Cd3SnSe4 (I-42m), +2% uniaxial strain along [100], other dimensions held by HSE06 => calculated minimum vertical band gap 2.151 eV, elastic strain energy 2.087 meV atom⁻¹, tension-positive uniaxial stress 1.067 GPa
double perovskite Ba2LuSbO6 by DD-r2SCANH => calculated E_gap 6.38 eV
KCaBr3 (Cmcm), -1.5% biaxial strain in the (001) plane by HSE06 => a-axis length 4.224 Å, b lattice parameter 14.13 Å, c lattice constant 10.89 Å, density ρ 3.260 g/cm³, avg. NN distance rNN 2.975 Å, minimum distance from Ca to its nearest neighbors 2.894 Å
PbCdSn2Se4 (P2/m), +1.6% biaxial strain in the (001) plane, other dimensions held by PBEsol => lowest ω_opt(Γ) (< 0 if imaginary) 19.20 cm⁻¹
Cd2Hg3Te5 (R3m) by PET-MAD-S 1.6+D3(BJ) (machine-learned potential) => lowest ω_opt(Γ) (< 0 if imaginary) 10.62 cm⁻¹, average lattice thermal conductivity at 300 K 0.918 W/(m·K), lattice thermal conductivity perpendicular to the c axis at 300 K 0.964 W/(m·K), mean κ_lat of the monoisotopic crystal at T = 300 K 0.921 W/(m·K); vs observed: Hg0.6Cd0.4Te (alloy, F-43m): thermal conductivity 0.924 W/(m K) (298 K, laser flash)
CuAg2SnTe4 (I-42m) by LDA (remark: doubtful: it includes the strain energy of another functional's geometry) => enthalpy of formation -0.03 eV atom⁻¹
ordered KLu2Ta0.5Nb0.5O6 (Cm) by HSE06 (remark: doubtful) => electron effective mass 2.68 mₑ
LiGaS2 (I-42d) by PET-MAD-S 1.6+D3(BJ) (machine-learned potential) => atomic volume 19.6 Å^3/atom; vs observed: LiGaS2 (Pna21): volume 20.01 Å³/atom (diffraction)
ZnIn2SeS3 (Cm) by r2SCAN => density ρ 4.437 g/cm³, avg. NN distance rNN 2.399 Å, a-axis length 7.933 Å, b lattice parameter 8.040 Å, c lattice constant 6.753 Å, interaxial angle β in the conventional cell 125.2 degrees
HfSTe (R-3m) by HISS => calculated E_gap 0.53 eV
NbCoSi (F-43m), +4.5% uniaxial strain along [111], other dimensions held by PBEsol (remark: without LO-TO splitting) => maximum zone-center phonon frequency (no LO-TO splitting) 322 cm⁻¹
Zr2RuRh (Fm-3m) by SCAN => enthalpy of formation -0.81 eV atom⁻¹